Calculated properties

silicon carbide (SiC) [I-4m2], (001) biaxial strain, ε = -1% by PET-OMAD-S (machine-learned potential) => cell volume per atom 10.6 Å³/atom [measured: unstrained SiC (R3m): volume = 10.33 Å³/atom (diffraction)]
CaBe2As2 [P-3m1], -1% uniaxial strain along [0001] by GW (G0W0 from PBEsol) => calculated lowest direct band-gap energy E_dir 2.506 eV
NbTi3Si8 [Pmm2], uniaxial [100] strain of +1% by PBEsol (remark: doubtful: the average over energy may be far from the value at the Fermi level itself, and can even change the other way) => density of electronic states g(E) within roughly 0.4 eV on either side of the Fermi level 0.336 states/eV per atom
chalcopyrite lithium gallium telluride by PET-OMat-S (machine-learned potential) => second-order elastic constant C44 19.69 GPa, Voigt-Reuss-Hill Poisson ratio ν_VRH 0.273, aggregate compressional wave velocity VP 3.202 km s⁻¹, isotropic aggregate VS 1.790 km s⁻¹, ΘD (elastic) 189.3 K
CuPt-ordered InGaAs2 [R3m] by PBEsol => cell volume per atom 25.5 Å³/atom
BaSrZrTiO6 [Pmm2], (001) biaxial strain, ε∥ = +4.5%, ε⊥ = 0 by r²SCAN => strain energy 59.56 meV per atom, average in-plane stress (tensile positive) 13.80 GPa
Sr2TiMnO6 [P4/mmm] by PBE (remark: not the ground state) => net spin moment 0.30 μ_B/atom
NbWV2O8 [Cmm2] by LAK => net spin moment 0.25 μ_B/atom
Er2NiSiGe [C2/m] by PBE => lattice parameter a 10.21 Å, b-axis lattice constant 4.185 Å, c 9.988 Å, β angle of the conventional unit cell 117.6 degrees
tungsten carbide (WC) [P6_3/mmc], in the HfC lattice by PBE => density of electronic states g(E) within roughly 0.2 eV on either side of the Fermi level 0.594 states/eV per atom
yttrium orthoaluminate (YAlO3) [R32], at 8 gigapascals by HSE06 => calculated lowest direct band-gap energy E_dir 6.116 eV
PbGeAs2 [R3m] by LDA (remark: doubtful: it includes the strain energy of another functional's geometry) => heat of formation 0.17 eV atom⁻¹
Ga2AlSbAs2 [P3m1] by PBEsol => modulus of rigidity (Hill average) 34.27 GPa, aggregate Young's modulus Y (VRH) 86.63 GPa, second-order elastic constant C11 109.1 GPa, second-order elastic constant C12 38.88 GPa, second-order elastic constant C13 31.90 GPa, second-order elastic constant C33 126.8 GPa
copper(II) bromide (CuBr2) [C2/m], (001) biaxial strain, ε = -1.6% by PBE+D3(BJ) => density of electronic states g(E) within roughly 0.2 eV on either side of the Fermi level 0.648 states/eV per atom, mean Fermi velocity ⟨vF⟩ 3.613 10⁵ m/s, strain energy 2.326 meV per atom, average in-plane stress (tensile positive) -0.946 GPa
ScPb2BiO6 [P4/mmm], in the ScPb2NbO6 lattice by PBEsol (remark: doubtful) => calculated E_gap 0.45 eV
Pb4SnS5 [I4/mmm] by SevenNet-0 (machine-learned potential) => cell volume per atom 26.7 Å³/atom
In2AsBi [P-4m2] by PBEsol => heat of formation 0.05 eV atom⁻¹
AlB3N4 [Imm2], at 4 gigapascals by PBE0 => calculated lowest direct band-gap energy E_dir 4.628 eV
FePtNi4 [P3m1], (0001) biaxial strain, ε = +0.5% by EAM (force field) => cell volume per atom 11.7 Å³/atom
C [Fd-3m], +4.5% uniaxial strain along [001], other dimensions held by PBEsol0 => calculated lowest direct band-gap energy E_dir 7.237 eV [measured: unstrained C (diamond, Fd-3m): smallest direct gap = 7.3 eV (298 K)]
AuScO2 [P63/mmc], -1.5% biaxial strain in the (0001) plane by PBEsol => calculated E_gap 1.62 eV
ZrGeSi2O8 [C2/m] by SevenNet-0 (machine-learned potential) (remark: without LO-TO splitting) => ω_max(Γ) 854 cm^-1
copper antimony disulfide (CuSbS2) [R3m] by AM05 => density of electronic states g(E) within roughly 0.2 eV on either side of the Fermi level 0.555 states/eV per atom, mean Fermi velocity ⟨vF⟩ 4.355 10⁵ m/s
ordered In0.5Al0.5N [Pmc2_1] by r²SCAN => lowest Γ-point phonon frequency excluding acoustic modes (imaginary reported as negative) 98.54 cm^-1